First-principles data

r²SCAN gives Ga2AlAs3 (space group P3m1) (at 2 GPa) (remark: doubtful: two programs disagree under PBEsol) a lattice thermal conductivity in the c direction at room temperature of 34.50 W/m-K.

GGA-PBEsol predicts that Cd2MgSeTe2 (space group P3m1, no. 156) (remark: doubtful) has a lattice thermal conductivity in the c direction at room temperature of 3.552 W/m-K.

r2SCAN+rVV10 predicts that 2H-WS2 (space group P63/mmc, no. 194) (remark: doubtful: two programs disagree under rVV10) has a lattice thermal conductivity in the c direction at room temperature of 3.007 W/m-K. In experiments on it, the thermal conductivity is 1.7 W/(m K) (along c, 295 K).

r²SCAN predicts that PtSO4 (space group I-4, no. 82) (remark: doubtful: two programs disagree under PBEsol) has a lattice thermal conductivity in the c direction at room temperature of 6.394 W/m-K.

r²SCAN gives Lu2S2Te (space group P-3m1, no. 164) (remark: doubtful: two programs disagree under PBEsol) a lattice thermal conductivity in the c direction at room temperature of 2.034 W/m-K.

rVV10 predicts that WTe2 (space group R3m) (remark: doubtful) has a lattice thermal conductivity in the c direction at room temperature of 1.994 W/m-K.

GGA-PBEsol gives CdAl4As4S (space group R3m, no. 160) (remark: doubtful) a lattice thermal conductivity in the c direction at room temperature of 7.241 W/m-K.

rev-vdW-DF2 predicts that MgI2 (space group P63mc) (remark: doubtful: two programs disagree under rev-vdW-DF2) has a lattice thermal conductivity in the c direction at room temperature of 0.535 W/m-K.

r²SCAN gives Lu2SiO5 (space group I41/amd) (remark: doubtful) a lattice thermal conductivity in the c direction at room temperature of 4.931 W/m-K. In experiments on Lu2SiO5 (monoclinic, C2/c), the thermal conductivity is 4.9 W/(m K) (single crystal, 303 K, undoped).

GGA-PBEsol predicts that PbSi7 (space group P3m1, no. 156) (remark: doubtful; metallic, and in good metals electrons carry most of the heat; the lattice part leaves out scattering by electrons, so may be too high) has a lattice thermal conductivity in the c direction at room temperature of 2.139 W/m-K.

GGA-PBEsol predicts that NaIO3 (space group P63, no. 173) (remark: doubtful: two programs disagree under PBEsol) has a lattice thermal conductivity in the c direction at room temperature of 1.403 W/m-K.

r2SCAN+D3(BJ) predicts that PdO2 (space group P63mc) (remark: doubtful: two programs disagree under rev-vdW-DF2) has a lattice thermal conductivity in the c direction at room temperature of 4.174 W/m-K.

r²SCAN predicts that HfZrO4 (space group I41/a) (remark: doubtful) has a lattice thermal conductivity in the c direction at room temperature of 3.061 W/m-K.

GGA-PBEsol predicts that Cd5SSe2Te2 (space group R3m, no. 160) (remark: doubtful) has a lattice thermal conductivity in the c direction at room temperature of 3.083 W/m-K.

GGA-PBEsol gives Sc2YAl3N6 (space group P3m1, no. 156) (remark: doubtful) a lattice thermal conductivity in the c direction at room temperature of 8.200 W/m-K.

r²SCAN gives Cd7S5Se2 (space group R3m, no. 160) (remark: doubtful) a lattice thermal conductivity in the c direction at room temperature of 6.144 W/m-K.